Simulation summary

1. TiFe in Pm-3m, at 4 GPa: PW91 mean atomic volume 12.6 A^3/atom [observed: TiFe (Pm-3m) at ambient pressure: volume = 13.18 Å³/atom (diffraction)]
2. ordered Ta0.75Nb0.25C in Pm-3m: AM05 mean atomic volume 10.9 A^3/atom
3. NiFeO3 in R-3, +1% biaxial strain parallel to (10-10): PET-OMat-S (machine-learned potential) mean atomic volume 10.3 A^3/atom
4. ilmenite-type magnesium metastannate: PET-OMat-S (machine-learned potential) mean atomic volume 11.7 A^3/atom
5. InSbO2Te2 in Cmmm: PBE mean atomic volume 23.4 A^3/atom
6. β-cristobalite silica in Fd-3m, -2.4% [001] uniaxial strain: PET-OMAD-S (machine-learned potential) mean atomic volume 17.1 A^3/atom [observed: unstrained SiO2 (Fd-3m): volume = 15.04 Å³/atom (diffraction)]
7. InGaAl3As5 in R3m, -0.75% biaxial strain in the (0001) plane: GFN1-xTB (tight binding) mean atomic volume 22.7 A^3/atom
8. WTaS3Te in P3m1: PBE+D3(BJ) mean atomic volume 19.5 A^3/atom
9. TiSiC2 in R3m, -2% [0001] uniaxial strain: PBE mean atomic volume 11.7 A^3/atom
10. NiCo3Si4 in R3, -1% biaxial strain parallel to (11-20): LDA mean atomic volume 10.3 A^3/atom
11. Ni3PtFe4 in C2/m: PET-OMat-S (machine-learned potential) mean atomic volume 11.9 A^3/atom
12. CrMo3N4 in P-6m2, -1.6% biaxial strain parallel to (0001): PBEsol mean atomic volume 9.1 A^3/atom